Computed values

PET-OMat-S (machine-learned potential) run on Pb2TiMnO6 (P4/mmm) finished: lowest optical phonon at the zone centre (negative if imaginary) = -157.2 cm⁻¹
PBE run on ZrTiO4 (P2/c) (remark: doubtful) finished: hole mass (harmonic mean over directions) = 1.745 m_e
PBE+D3(BJ) run on Ga6InAs3Sb4 (R3m) finished: energy of formation = -0.13 eV per atom
PET-OMat-S (machine-learned potential) run on SnHgSeTe (Pmm2), +1.5% uniaxial strain parallel to [010] finished: volume = 30.4 Å³ per atom
PET-OMat-S (machine-learned potential) run on Mn2FeTe3 (R-3c), biaxial ε∥ = +1.5%, (0001) plane finished: energy relative to the unstrained cell = 2.583 meV/atom, mean in-plane stress, positive in tension = 1.450 GPa
r2SCAN run on InAgTe2 (P-42_1m), +4.5% biaxial (100) strain at constant perpendicular cell length (remark: doubtful) finished: density of states within about 0.2 eV of the Fermi level = 0.210 states/eV per atom
HSE06@PBE run on CsSnCl2Br (P4/mmm), +3% biaxial strain in the (001) plane finished: calculated smallest direct gap = 1.451 eV [experiment: unstrained CsSnCl2Br (alloy, Pm-3m): band gap = 2.42 eV (diffuse reflectance)]
LDA run on Pb2SiGeN4 (P3m1), +2% biaxial strain in the (0001) plane, other dimensions held finished: calculated band gap = 0.45 eV